lutetium gallium oxide (LuGaO3) (space group No. 74) | DFT-HSE06 | calculated band gap: 5.29 eV
elpasolite K2LiScF6 (space group Fm-3m) | DFT-HSE06 | calculated band gap: 9.40 eV
ordered GeSe0.5Te0.5 (space group No. 160), ε_biax = +3% in the (0001) plane | DFT-HSE06 | calculated band gap: 0.94 eV
SrCdIn2Sn intermetallic (space group No. 107) | r²SCAN+rVV10 | calculated band gap: 0.00 eV
Y2Ru2Zn intermetallic (space group No. 71) | DFT-HSE06 | calculated band gap: 0.00 eV
Sb2Se2Te (space group R3m) | r²SCAN+D3(BJ) | calculated band gap: 0.53 eV
HfO2 (space group Pca21), -3% biaxial strain in the (001) plane, other dimensions held | TPSS | calculated band gap: 4.60 eV [expt.: unstrained HfO2 (phase not stated): band gap 5.8 eV]
yttrium scandium indium nitride (YScInN3) (space group No. 156) | DFT (LDA) | calculated band gap: 1.08 eV
InGa2Al3As4BiSb (space group Cm) | SOGGA | calculated band gap: 0.00 eV
Fe5Pt (space group Cmmm) | DFT-HSE06 | calculated band gap: 0.00 eV
BaCu2GeS4 (space group No. 152), +1.6% biaxial strain in (0001), no Poisson relaxation | revPBE0 | calculated band gap: 3.10 eV [expt.: unstrained BaCu2GeS4 (P3121): band gap 2.47 eV (powder)]
cubic barium difluoride (space group No. 225), starting from the CaF2 prototype | DFT-HSE06 | calculated band gap: 8.76 eV [expt.: band gap 11.0 eV (cubic fluorite)]